Calculated properties

trigonal In2NP (P3m1, no. 156) by MACE-MPA-0 (machine-learned potential) -> volume per atom 20.6 Å³/atom
monoclinic Sn3Ge (C2/m, no. 12), -0.75% uniaxial strain along [100] by DFT-PBEsol -> volume per atom 24.8 Å³/atom
2H-silver, started as hcp by DFT-PBE -> near-Fermi-level density of states (DOS, window half-width ≈ 0.2 eV) 0.283 states/eV per atom, avg. Fermi velocity v_F 13.52 10⁵ m/s, orientationally averaged unscreened plasma frequency 8.928 eV, ħω_p,ab 8.954 eV, ħω_p,c 8.877 eV, mean ρ_0 × λ over crystal directions 8.625 10⁻¹⁶ Ω m²; vs measured: Ag (Fm-3m): plasma energy 9 eV; Ag (phase not stated): plasma energy 9.01 eV (Drude fit to measurements, epsilon infinity taken as 1)
chalcopyrite LiInTe2 (I-42d) by DFT-PBE -> volume per atom 34.1 Å³/atom
BaSrHfZrO6 (Pmmm) by PBEsol+U -> computed E_g 3.31 eV
monoclinic CdZnW2O8 (P2, no. 3), +2% uniaxial strain along [010] by DFT-PBEsol -> a 4.807 angstrom, b-axis lattice constant 5.959 angstrom, unit-cell edge length c 4.978 angstrom, density 7.842 g cm⁻³, average nearest-neighbor distance 1.894 angstrom, shortest Cd–neighbor distance in the first coordination shell 2.204 angstrom
cubic AlIn3P4 (P-43m, no. 215) by DFT (r2SCAN) -> computed minimum direct energy gap 1.543 eV; vs measured: AlIn3P4 (alloy, P63mc): band gap 2.05 eV (nanostructure, 300 K, cathodoluminescence)
CuPt-ordered GaInAs2 by DFT-PBE (remark: doubtful: it includes the strain energy of another functional's geometry) -> ΔH_f -0.26 eV atom⁻¹
monoclinic Sn2CSiO8 (C2, no. 5), +3% biaxial strain in the (100) plane by DFT-PBE -> electron effective mass 0.59 mₑ
monoclinic SnSiO4 (P2, no. 3), +1% biaxial strain in the (001) plane by rigid-ion Morse (force field) -> E_strained − E_unstrained 0.296 meV/atom, avg. in-plane stress (+ = tension) 0.288 GPa
Zr3NbO8 (Pmm2) by DFT (r2SCAN) (remark: doubtful: it includes the strain energy of another functional's geometry) -> ΔH_f -3.45 eV atom⁻¹
antifluorite lithium telluride by PET-MAD-S 1.6 (machine-learned potential) (remark: without LO-TO splitting) -> maximum zone-center phonon frequency (no LO-TO splitting) 290 cm⁻¹
MgLaLuO4 (I4mm) by DFT (r2SCAN) -> electron effective mass 0.55 mₑ
Ga3P2As (Imm2) by r²SCAN+D3(BJ) -> directional harmonic mean hole mass ⟨1/m_h*⟩⁻¹ 0.227 mₑ
rhombohedral Pb2SnHfO6 (R3m, no. 160), -4.5% uniaxial strain along [11-20] by PET-MAD-S 1.6 (machine-learned potential) -> E_strained − E_unstrained 18.70 meV/atom, σ_uniaxial (tensile > 0) -9.418 GPa
tetragonal diiron boride (I4/mcm, no. 140) by DFT-PBEsol -> net spin moment 1.09 Bohr magnetons per atom; vs measured: saturation moment per atom 1.27 μB (CuAl2 type)
monoclinic barium bismuthate (C2/m, no. 12), +1.12% shear strain between [100] and [010] by PET-OMat-S (machine-learned potential) -> E_strained − E_unstrained 0.213 meV/atom, shear stress 0.386 GPa
rhombohedral In3Al4P3As4 (R3m, no. 160) by DFT-PBEsol -> electron effective mass 0.08 mₑ
tetragonal HfZrGe2O8 (I-4, no. 82), -0.75% biaxial strain in the (001) plane by SevenNet-0 (machine-learned potential) -> volume per atom 10.6 Å³/atom
stannite Cu2HgGeS4 (I-42m) by DFT (r2SCAN) -> a 5.507 angstrom, unit-cell edge length c 10.49 angstrom, density 5.516 g cm⁻³, average nearest-neighbor distance 2.304 angstrom, shortest Hg–neighbor distance in the first coordination shell 2.567 angstrom, distance from Hg to its farthest first-shell neighbor 2.567 angstrom; vs measured: a = 5.487, c = 10.542 Å (diffraction), density 5.5339 g/cm³ (tetragonal, low-temperature modification, X-ray density)
cinnabar-type CdTe (P3121) by DFT-PBE -> volume per atom 31.9 Å³/atom; vs measured: CdTe (F-43m): volume 34.01 Å³/atom (diffraction)
rhombohedral CaIn2ZrO6 (R32, no. 155) by mBJ -> computed minimum direct energy gap 4.286 eV
monoclinic Ge8SSe3Te4 (Pm, no. 6), +2.4% uniaxial strain along [010], other dimensions held by DFT (LDA) -> computed E_g 0.47 eV
cubic Cr3GaO (Pm-3m, no. 221), on the lattice of Cr3GaN by hybrid DFT (HSE06) -> computed E_g 0.00 eV